Simulation summary

Within GFN1-xTB (tight binding), SnSi3 (R3m) (+0.75% biaxial strain in the (0001) plane) is found to have a strain energy Es of 1.049 meV atom⁻¹ and a direction-averaged in-plane stress σip (positive for tension) of 0.938 GPa.
Within GGA-PBEsol, BaBiCl8La (#5) is found to have a V/N of 25.6 A^3/atom.
Within r²SCAN, a sheet of GeS is found to have an ionization potential (IP) of 5.32 eV.
In experiments on Ge0.25Sn0.75S (Pnma), the band gap is 1.27 eV (nanostructure, diffuse reflectance). ordered Ge0.25Sn0.75S (#8) (under 2 GPa pressure) was studied in HSE06@PBE, where its calculated band gap Eg equals 0.45 eV.
Within WC, Cd3Se2Te (#164) is found to have a V/N of 23.6 A^3/atom.
Within non-SCC DFTB (tight binding), CSi (#187) is found to have an energy relative to the R3m phase of 1312 meV atom⁻¹.
AlIn5P2Sb4 (#156) was studied in PET-OMAD-S (machine-learned potential), where its K0 equals 48 GPa.
ordered Sn0.125Ge0.125Si0.75 (#111) (under 1.5 GPa pressure) was studied in DFT-LDA, where its V/N equals 21.2 A^3/atom.
As measured, Gd2O3 (Ia-3) has a volume of 15.70 Å³/atom (diffraction). Gd2O3 (#115) was studied in rigid-ion Morse (force field), where its V/N equals 17.7 A^3/atom.
Within LDA+U, Na3FeO4 (Pmn21) is found to have a total magnetic moment per atom of 0.38 Bohr magnetons per atom.
AgCoO2 (#186) was studied in MACE-MPA-0 (machine-learned potential), where its V/N equals 11.0 A^3/atom.
N3NbTa5 (#8) (ε_biax = +2% in the (001) plane, all other strains zero) was studied in DFT-LDA, where its calculated band gap Eg equals 0.00 eV.
ordered Mg0.25Hg0.25Zn0.5Te (#115) (uniaxial [100] strain of -1.5%) was studied in r²SCAN, where its lowest zone-centre optic mode frequency (negative when imaginary) equals 25.79 cm-1.
Within GGA-PBEsol, MgZn2O3 (I-4m2) is found to have an a of 3.238 Å, a unit cell dimension c of 13.51 Å, a theoretical density of 4.762 g/cm³, an avg. NN distance rNN of 1.970 Å, a shortest Zn–neighbor distance in the first coordination shell of 1.973 Å and a distance from zinc to the furthest atom in its first coordination sphere of 1.975 Å.
When unstrained TeVO4 (P21/c) is measured, the volume is 12.78 Å³/atom (diffraction). α-TeVO4 (P21/c) (+4.5% uniaxial strain along [100]) was studied in GGA-PBE, where its V/N equals 13.5 A^3/atom.
Within GGA-PBE, AgY2Ge2 (P4/mbm) (on the lattice of MgY2Ge2) is found to have a N(E) within ~0.2 eV of EF of 0.543 states/eV per atom.
Within GGA-PBEsol, ordered MgSn0.5Ge0.5O3 (#146) is found to have a theoretical density of 5.373 g/cm³, an avg. NN distance rNN of 1.958 Å, an a of 5.136 Å, a unit cell dimension c of 13.63 Å and an average Mg-site bond length (3 nearest neighbors) of 2.032 Å.
Within HSE, ordered Ga0.5Sc0.5N (#156) (lattice parameters set to GaAlN2 values) is found to have a calculated band gap Eg of 4.38 eV.
Within GGA-PBEsol, AgAl3 (Pm-3m) is found to have a K0 of 92 GPa.
Bi2Sb4Te9 (#164) (under biaxial strain of -4.5% in the (0001) plane) was studied in PBE+D3(BJ), where its V/N equals 30.5 A^3/atom.
Ca2Hf3O9Pb (#123) was studied in GGA-PBE, where its theoretical density equals 7.666 g/cm³, its avg. NN distance rNN equals 2.218 Å, its a equals 4.116 Å, its unit cell dimension c equals 12.36 Å and its average Ca-site bond length (12 nearest neighbors) equals 2.890 Å.
zinc-blende SiGe (F-43m) was studied in B3LYP, where its calculated lowest direct bandgap equals 2.649 eV.
Within r²SCAN, MoSi2-type AlAu2 (remark: doubtful) is found to have a unit cell dimension c of 8.835 Å.
Within GGA-PBEsol, HgKMgNd (#216) is found to have a total magnetic moment per atom of 1.03 Bohr magnetons per atom.
Within optB86b-vdW, ordered In0.25Ga0.25Al0.5N (#156) (under biaxial strain of +2% in the (11-20) plane) is found to have a calculated lowest direct bandgap of 0.719 eV.
Cd3Mg4O7 (Imm2) (-1% uniaxial strain along [010]) was studied in GGA-PBEsol, where its V/N equals 13.6 A^3/atom.
GeO6Si2 (#5) (ε_biax = -3% in the (001) plane, all other strains zero) was studied in CHGNet 0.3.0 (machine-learned potential), where its strain energy Es equals 5.896 meV atom⁻¹ and its direction-averaged in-plane stress σip (positive for tension) equals -2.309 GPa.
Within r²SCAN, ordered Mg0.5Zn0.5Se (#8) (under biaxial strain of -0.8% in the (100) plane) is found to have an a of 7.172 Å, a unit-cell edge length b of 12.22 Å, a unit cell dimension c of 6.641 Å, a theoretical density of 4.239 g/cm³, an avg. NN distance rNN of 2.476 Å and a shortest Zn–neighbor distance in the first coordination shell of 2.440 Å.
Cd2ZnTe3 (I-4m2) (-3% uniaxial strain along [001]) was studied in PET-OMAD-S+D3(BJ) (machine-learned potential), where its V/N equals 30.7 A^3/atom.
Experiment gives Ga (Cmcm) a volume of 18.68 Å³/atom (257 K, diffraction). Within SevenNet-l3i5 (machine-learned potential), Ga-II (#220) is found to have a V/N of 19.0 A^3/atom.
Zr2S3Se (P3m1) was studied in B3LYP, where its calculated lowest direct bandgap equals 2.243 eV.
B3InN4 (#187) was studied in PBE+D2, where its N(E) within ~0.2 eV of EF equals 0.084 states/eV per atom.